Task: estimate the PBEsol+D3(BJ) result for a neutral S self-interstitial in In₂S₅ [Cc, monoclinic] (cell size N_atoms = 28).
Answer: theoretical maximum bandgap in the neighbourhood of the Fermi energy 0.922 eV and theoretical electronic gap between occupied and empty levels 0.922 eV

Q: What does SCAN+rVV10 give for BeAg₂SiSe₄ [I4̄, tetragonal]?
A: The theoretical maximum bandgap in the neighbourhood of the Fermi energy is 1.782 eV and the theoretical electronic gap between occupied and empty levels is 1.782 eV.

Q: What does GGA-PBEsol give for an In dopant on a Mg site in Rb₂MgMnF₆ [Fm3̄m, cubic] (1 in every 4 substituted)?
A: The theoretical maximum bandgap in the neighbourhood of the Fermi energy is 1.096 eV and the theoretical electronic gap between occupied and empty levels is 0.237 eV.

Q: What does HSE give for InBiSe₂ [R3m, rhombohedral]?
A: The theoretical maximum bandgap in the neighbourhood of the Fermi energy is 0.844 eV and the theoretical electronic gap between occupied and empty levels is 0.844 eV.

Task: estimate the TASK result for Au substituting for Ti in cubic SrTiO3 [Pm-3m] (25% Au) (remark: doubtful: the cell's symmetry or starting geometry may have kept it from a lower structure).
Answer: theoretical maximum bandgap in the neighbourhood of the Fermi energy 0.955 eV and theoretical electronic gap between occupied and empty levels 0.000 eV
Measurements on undoped SrTiO3 (cubic perovskite, Pm-3m) find a band gap of 3.3 eV (indirect, approximate).

Q: What does r2SCAN+D3(BJ)-ATM give for a Cl dopant on a S site (site 2 of 7) in Pt₃SnSeS₇ [P1, triclinic] (1 in every 28 substituted)?
A: The theoretical maximum bandgap in the neighbourhood of the Fermi energy is 0.776 eV and the theoretical electronic gap between occupied and empty levels is 0.000 eV.

Task: estimate the HISS result for a neutral Ga-on-Al antisite in Ga₃AlNAs₃ [Pmm2, orthorhombic] (cell size N_atoms = 32).
Answer: theoretical maximum bandgap in the neighbourhood of the Fermi energy 0.953 eV and theoretical electronic gap between occupied and empty levels 0.953 eV

Q: What does GW (G0W0 from r2SCAN) give for a neutral O vacancy (site 3 of 3) in Ga2O3 [R3m] (35-atom cell) (remark: doubtful)?
A: The theoretical maximum bandgap in the neighbourhood of the Fermi energy is 2.077 eV.
As measured, undoped Ga2O3 (β, C2/m) has a band gap of 4.8 eV (298 K).

Task: estimate the HSE result for a Pt dopant on a Ti site in TiRuO₃ [P2₁/m, monoclinic] (1 in every 8 substituted) (remark: doubtful).
Answer: theoretical maximum bandgap in the neighbourhood of the Fermi energy 1.273 eV

Task: estimate the MN15 result for a N dopant on an O site in La₂O₃ [R3̄c, rhombohedral] (1 in every 18 substituted) (remark: doubtful).
Answer: theoretical maximum bandgap in the neighbourhood of the Fermi energy 4.250 eV
When undoped La2O3 (P-3m1) is measured, the band gap is 5.4 eV (single crystal, optical absorption edge).

Q: What does HSE give for a C dopant on a Si site in Ge₅Si [P31m, trigonal] (1 in every 6 substituted)?
A: The theoretical maximum bandgap in the neighbourhood of the Fermi energy is 0.327 eV and the theoretical electronic gap between occupied and empty levels is 0.327 eV.

Task: estimate the HSE result for Cs₂CaF₄ [I4/mmm, tetragonal].
Answer: theoretical maximum bandgap in the neighbourhood of the Fermi energy 8.191 eV and theoretical electronic gap between occupied and empty levels 8.191 eV

Q: What does HSE give for HfO₂ [P4₂/nmc, tetragonal]?
A: The theoretical maximum bandgap in the neighbourhood of the Fermi energy is 6.364 eV and the theoretical electronic gap between occupied and empty levels is 6.364 eV.
In experiments on HfO2 (phase not stated), the band gap is 5.6 eV (approximate, gate dielectric).

Task: estimate the LDA result for a neutral missing P atom (site 1 of 4) in In₆GaP₇ [Imm2, orthorhombic] (cell size N_atoms = 28) (remark: doubtful).
Answer: theoretical maximum bandgap in the neighbourhood of the Fermi energy 0.266 eV

Q: What does GW (G0W0 from PBEsol) give for a Li dopant on a Na site (site 2 of 2) in Na₂SrSnI₆ [R3, rhombohedral] (1 in every 6 substituted)?
A: The theoretical maximum bandgap in the neighbourhood of the Fermi energy is 4.214 eV and the theoretical electronic gap between occupied and empty levels is 4.214 eV.

Task: estimate the HSE result for an Al dopant on a Ga site (site 2 of 7) in ordered In₀.₁₂₅Ga₀.₈₇₅N [Pm, monoclinic] (1 in every 14 substituted).
Answer: theoretical maximum bandgap in the neighbourhood of the Fermi energy 2.681 eV and theoretical electronic gap between occupied and empty levels 2.681 eV

Q: What does GGA-PBEsol give for a Bi dopant on an Al site in B3 AlSb (1 in every 27 substituted)?
A: The theoretical maximum bandgap in the neighbourhood of the Fermi energy is 0.397 eV and the theoretical electronic gap between occupied and empty levels is 0.397 eV.
As measured, undoped AlSb (zincblende, F-43m) has a band gap of 1.6 eV (0 K).

Q: What does BEEF-vdW give for ZrPt₂S₃Se₃ [P3m1, trigonal] (remark: doubtful: it relaxed to a cell whose proportions differ from the given one's by over 8%)?
A: The theoretical maximum bandgap in the neighbourhood of the Fermi energy is 0.643 eV and the theoretical electronic gap between occupied and empty levels is 0.643 eV.

Task: estimate the DD-RSH-CAM result for an Y dopant on a La site (site 1 of 3) in La₃BiO₃ [C2/m, monoclinic] (1 in every 18 substituted).
Answer: theoretical maximum bandgap in the neighbourhood of the Fermi energy 1.089 eV and theoretical electronic gap between occupied and empty levels 1.089 eV

Task: estimate the r2SCAN+D3(BJ) result for a La dopant on a Hf site in HfS₃ [P2₁/m, monoclinic] (1 in every 8 substituted).
Answer: theoretical maximum bandgap in the neighbourhood of the Fermi energy 1.328 eV and theoretical electronic gap between occupied and empty levels 0.063 eV
In the lab, undoped HfS3 (ZrSe3 type, P21/m) shows an optical gap of 2.8 eV (optical absorption).

Q: What does r²SCAN give for a Co dopant on a Zn site in kesterite Cu₂ZnSnS₄ (1 in every 4 substituted)?
A: The theoretical maximum bandgap in the neighbourhood of the Fermi energy is 0.484 eV and the theoretical electronic gap between occupied and empty levels is 0.484 eV.

Task: estimate the HSE result for a neutral Te self-interstitial in ordered Cd₀.₂Zn₀.₈Te [I4̄, tetragonal] (cell size N_atoms = 30).
Answer: theoretical maximum bandgap in the neighbourhood of the Fermi energy 1.861 eV and theoretical electronic gap between occupied and empty levels 1.861 eV

Q: What does HISS+SOC give for hexagonal WSi2 [P6222]?
A: The theoretical maximum bandgap in the neighbourhood of the Fermi energy is 0.491 eV and the theoretical electronic gap between occupied and empty levels is 0.491 eV.
Measurements on WSi2 (hexagonal, P6222) find a band gap of 0.4 eV (film, resistivity vs temperature).

Q: What does GGA-PBEsol give for a Ge dopant on a Sn site in cubic perovskite BaSnO₃ (1 in every 8 substituted)?
A: The theoretical maximum bandgap in the neighbourhood of the Fermi energy is 0.641 eV and the theoretical electronic gap between occupied and empty levels is 0.641 eV.
In the lab, BaSnO3 (cubic perovskite, Pm-3m) shows a band gap of 2.99 eV (single crystal, 298 K, indirect, melt-grown, undoped, optical absorption).